DFT results

Calculations on Y₂FeZnC [P4/mmm, #123] (+1.2% uniaxial strain along [110]) with DFT-r2SCAN yield a lowest zone-center optical phonon frequency (negative if imaginary) of 56.06 cm^-1. With MACE-MPA-0 (machine-learned potential), we obtain for PtNiCuAl₃ [Amm2, #38] a polycrystalline shear modulus in the Voigt-Reuss-Hill approximation of 42.67 GPa, an isotropic Young's modulus in the Voigt–Reuss–Hill (VRH) scheme of 116.6 GPa, a ν (Hill average) of 0.366, a polycrystalline longitudinal sound velocity of 4.983 km s⁻¹, a S-wave velocity of the polycrystalline material of 2.293 km s⁻¹ and an elastic-constant Debye temperature TD of 322.4 K. Calculations on BaPtS [P6₃/mmc, #194] with DFT-HSE06 yield a near-Fermi-level density of states (DOS, window half-width ≈ 0.2 eV) of 0.040 states/eV per atom. Calculations on RbMgBi [P4/nmm, #129] (-0.75% biaxial strain in the (110) plane) with DFT-HSE06 yield a strain perpendicular to the (110) plane of 0.337 %. With mBEEF, we obtain for 2H-ScCuO2 [P63/mmc] (at 2.5 GPa) a mean atomic volume of 13 Å^3/atom. In the lab, ScCuO2 (P63/mmc) at ambient pressure shows a volume of 12.77 Å³/atom (50 K, diffraction). Calculations on NaCd₂GaSe₂S₂ [Fmm2, #42] with PET-MAD-S 1.6 (machine-learned potential) yield a S-wave velocity of the polycrystalline material of 1.812 km s⁻¹ and an elastic-constant Debye temperature TD of 205.2 K. Calculations on ordered Fe₅Si₀.₅Ge₀.₅ [C2/m, #12] with DFT-PBEsol yield an average bond length from Si to its 8 closest atoms of 2.406 Å and an average bond length from Ge to its 8 closest atoms of 2.443 Å. Calculations on RbAuH₂I₄ [I222, #23] with vdW-DF3-opt2 yield an electron band mass of 0.34 m0.